Computed values

| Crystal | Symmetry | System | Theory | Remark | Result | expt. |
|---|---|---|---|---|---|---|
| MnCu₂Ag₂ZnAl₂ | P4mm | 1 + 1 superlattice | PBEsol+DMFT | - | max. long-lived d moment (PM state) 3.350 Bohr magnetons; maximum short-time (τ = 0) d-shell moment 3.515 Bohr magnetons | - |
| AuO | C2/m | - | rev-vdW-DF2 | - | photon energy at which the absorption coefficient reaches 10 μm⁻¹ 0.566 eV; optical reflectance for 589 nm light 36.88 %; refractive index n (λ = 589 nm) 2.552; extinction coefficient k at 589 nm 1.886; refractive index n (λ = 193 nm) 1.813; extinction coefficient k at 193 nm 1.400 | - |
| Ti6SnGeN2 | Amm2 | 1 + 1 superlattice | HSE06 | - | calculated band gap 0.00 eV | - |
| AgLaPt₂Al₂ | P3̄m1 | - | optB88-vdW | - | DOS near E_F (about ±0.4 eV) 0.482 states/eV per atom | - |
| scheelite-type CaMoO4 | I41/a | - | HSE06+BSE | - | E_B of the lowest-lying direct exciton 1.371 eV; lowest optically allowed excitonic transition energy 3.811 eV; index of refraction at 589 nm (excitons included) 2.108 | refractive index 1.974 (powellite, tetragonal, at 589 nm) |
| RuPSe | P2₁/c | - | PBEsol | - | enthalpy of formation -0.53 eV per atom | - |
| BaZrAs2 | P63/mmc | - | rSCAN | doubtful: it includes the strain energy of another functional's geometry | enthalpy of formation -1.31 eV per atom | - |
| V₂RuPt | Pmmm | 1 + 1 superlattice | RPA@r2SCAN | - | enthalpy of formation -0.39 eV per atom | - |
| Zn₃Co | I4/mmm | - | AM05 | - | DOS near E_F (about ±0.4 eV) 0.647 states/eV per atom | - |
| 3R-WSe₂ | - | - | r2SCAN+rVV10 | - | C44 14.37 GPa; Voigt-Reuss-Hill Poisson ratio ν_VRH 0.216 | - |
| TaCoIr | Pmma | 2 + 2 superlattice | PBEsol | - | calculated band gap 0.00 eV | - |
| β-MoGe₂ | I4/mmm | - | LDA | - | atomic volume 14.5 A^3/atom | MoGe2 (Pnma): volume 15.65 Å³/atom (diffraction) |
| K6OSe2 | P-3m1 | - | MACE-MPA-0 (machine-learned potential) | - | atomic volume 29.4 A^3/atom | - |
| LaYRh₂In₄ | Amm2 | 1 + 1 superlattice | vdW-DF-cx | doubtful: it includes the strain energy of another functional's geometry | enthalpy of formation -0.62 eV per atom | - |
| Rh₄CuAl₃ | Pmmm | - | MACE-MPA-0 (machine-learned potential) | - | K_0 193 GPa | - |
| Hf2Zr2C | P4mm | 2 + 2 superlattice | BEEF-vdW | - | DOS near E_F (about ±0.4 eV) 1.156 states/eV per atom | - |